{"formula": "monoclinic ordered Hf0.5Zr0.5Br4", "sg": "P2, no. 3", "xc": "r²SCAN+D3(BJ)-ATM", "volume [Å3/atom]": 33}
{"formula": "rhombohedral InGa2AlP4", "sg": "R3m, no. 160", "xc": "SevenNet-0 (machine-learned potential)", "volume [Å3/atom]": 22}
{"formula": "tetragonal HfNb3P2", "sg": "I4mm, no. 107", "xc": "PET-OMAD-S (machine-learned potential)", "volume [Å3/atom]": 16}
{"formula": "orthorhombic ordered W0.25Mo0.75Te2", "sg": "Imm2, no. 44", "case": "+1.5% equibiaxial strain in (010)", "xc": "rVV10", "volume [Å3/atom]": 27}
{"formula": "HP3-SiS2", "case": "uniaxial strain ε = -1.5% along [001]", "xc": "PBEsol", "volume [Å3/atom]": 22, "experiment": "unstrained SiS2 (I-42d): volume 21.34 Å³/atom (diffraction)"}
{"formula": "tetragonal TaCuRhZn", "sg": "I-4m2, no. 119", "xc": "PBEsol", "volume [Å3/atom]": 14}
{"formula": "YHf2N3", "sg": "P-3m1", "case": "-1% uniaxial strain along [0001]", "xc": "SevenNet-0 (machine-learned potential)", "volume [Å3/atom]": 12}
{"formula": "cubic CaZn2Sn", "sg": "Fm-3m, no. 225", "xc": "BEEF-vdW", "volume [Å3/atom]": 23}